Simulation summary

| formula | symmetry | measured | theory | remark | calculated band gap [eV] |
|---|---|---|---|---|---|
| PbAuBr3 | P2_1/c | - | HSE06 hybrid DFT | - | 3.45 |
| BN | P-6m2 | optical gap = 6.04 eV (deep-UV cryogenic micro-photoluminescence of the exciton) | DD-r2SCANH | - | 6.85 |
| B4AsP3 | P-43m | - | HSE06 hybrid DFT | - | 1.89 |
| CrVO4-type InPO4 | Cmcm | band gap = 4.5 eV (orthorhombic) | r2SCANh | - | 4.32 |
| UTeO6 | R-3 | - | HSE06 hybrid DFT | - | 3.12 |
| Rb4MgHgF8 | Cmmm | - | HSE06 hybrid DFT | - | 5.33 |
| SrOsO5 | P2_1/c | - | HSE06 hybrid DFT | - | 2.65 |
| zabuyelite (Li2CO3) | C2/c | optical gap = 7.5 eV (roughly, between 7.1 and 7.6 eV by the onset's assumed shape, at 295 K, by reflection electron energy loss spectroscopy) | HSE06 hybrid DFT | - | 7.12 |
| Li4TiS4 | I222 | - | r2SCAN+rVV10 | - | 2.73 |
| Ho3Ni3C2 | Imm2 | - | r2SCAN meta-GGA | 4f levels left out | 0.00 |
| orthorhombic CsPbBr3 | Pnma | - | HSE06 hybrid DFT | - | 2.65 |
| DyCoSi3 | P-6m2 | - | HSE06 hybrid DFT | 4f levels left out | 0.00 |